Computed values

With PET-MAD-S 1.6 (machine-learned potential), we obtain for MgZnO2 (P-6m2, #187) (+1.6% uniaxial strain along [1-100]) a cell volume per atom of 11.2 Å^3/atom.
With r2SCAN+SOC, we obtain for YScZn2Ga2 (P-3m1, #164) a cell volume per atom of 18.7 Å^3/atom.
Calculations on NaGaTe2 (P-4m2, #115) with PBEsol yield a cell volume per atom of 33.7 Å^3/atom.
With LDA, we obtain for Zn3Cu (P63/mmc) a cell volume per atom of 12.6 Å^3/atom.
Calculations on Ag2ZnSiSSe3 (Cm, #8) (-1.6% biaxial strain in the (100) plane) with PBEsol yield a cell volume per atom of 22.2 Å^3/atom.
Calculations on Ag2P (Fm-3m, #225) with HISS yield a cell volume per atom of 18.5 Å^3/atom.
With AM05, we obtain for Sr4O3 (P-43m, #215) a cell volume per atom of 25.7 Å^3/atom.
With LDA, we obtain for B5N4As (I-4, #82) a cell volume per atom of 7.0 Å^3/atom.
With LDA, we obtain for MgLaCu2P2 (P-3m1) a cell volume per atom of 16.6 Å^3/atom.
With HSE06, we obtain for Lu2CoNi3 (R-3m, #166) a cell volume per atom of 15.1 Å^3/atom.
With r2SCAN+D3(BJ), we obtain for In3GaTe2Se2 (R3m, #160) a cell volume per atom of 31.3 Å^3/atom.
Calculations on Sr2IrPtCN (F222, #22) with MS-B86bl yield a cell volume per atom of 19.6 Å^3/atom.
With HISS+SOC, we obtain for HfTaW (Imma, #74) a cell volume per atom of 19.0 Å^3/atom.
Calculations on Hf4ZrS6Se4 (P3m1, #156) with r2SCAN+D3(BJ)-ATM yield a cell volume per atom of 23.8 Å^3/atom.
With r2SCAN+D3(BJ), we obtain for As2SSe2 (R-3m, #166) (-3% biaxial strain in the (0001) plane) a cell volume per atom of 21.2 Å^3/atom.
Calculations on manganese(II) telluride (Cmc21, #36) (+2.4% uniaxial strain along [100]) with r2SCAN yield a cell volume per atom of 31.7 Å^3/atom. In the lab, unstrained MnTe (P63/mmc) shows a volume of 25.20 Å³/atom (diffraction).
Calculations on PtNi2Si4 (R-3m) (at 9 GPa) with HSE06 yield a cell volume per atom of 12.9 Å^3/atom.
Calculations on ZrMoW2N2 (Amm2, #38) with r2SCAN+SOC yield a cell volume per atom of 13.2 Å^3/atom.
Calculations on LuTaN2O (Ima2, #46) with r2SCAN yield a cell volume per atom of 12.1 Å^3/atom.
With PBEsol, we obtain for Mg3HgTe4 (P-43m) a cell volume per atom of 33.6 Å^3/atom.
With MACE-MPA-0 (machine-learned potential), we obtain for ZrPdAg (P4/nmm) a cell volume per atom of 18.4 Å^3/atom.
With OFR2, we obtain for La2AuAg3 (Pmm2, #25) (at 3 GPa) a cell volume per atom of 22.6 Å^3/atom.
With optB86b-vdW, we obtain for TiIr7 (Fm-3m, #225) a cell volume per atom of 14.4 Å^3/atom.
With r2SCAN, we obtain for Pd3CuSn2 (P4/mmm, #123) a cell volume per atom of 16.5 Å^3/atom.
With PBEsol, we obtain for InGa4As2Sb3 (Imm2, #44) (+1% biaxial strain in the (001) plane) a cell volume per atom of 27.5 Å^3/atom.
With WC, we obtain for Si7C (Pmm2, #25) (-2.4% uniaxial strain along [100]) a cell volume per atom of 16.9 Å^3/atom.
With MACE-MPA-0 (machine-learned potential), we obtain for Cr3Cu2 (I4/mmm) (at 4 GPa) (remark: doubtful: it relaxed to a cell whose proportions differ from the given one's by over 8%) a cell volume per atom of 12.1 Å^3/atom.
Calculations on InGa2AlAs4 (I-4, #82) with vdW-DF-cx yield a cell volume per atom of 24.9 Å^3/atom.
With LDA, we obtain for Mo2IrNi (P4/mmm, #123) a cell volume per atom of 13.4 Å^3/atom.
Calculations on YIn2AlN4 (Pm, #6) with PBEsol yield a cell volume per atom of 14.5 Å^3/atom.
With rSCAN, we obtain for Sr2PtZn (P4/mmm, #123) a cell volume per atom of 26.8 Å^3/atom.
With PBEsol, we obtain for In4AlP3Sb2 (Imm2, #44) a cell volume per atom of 27.7 Å^3/atom.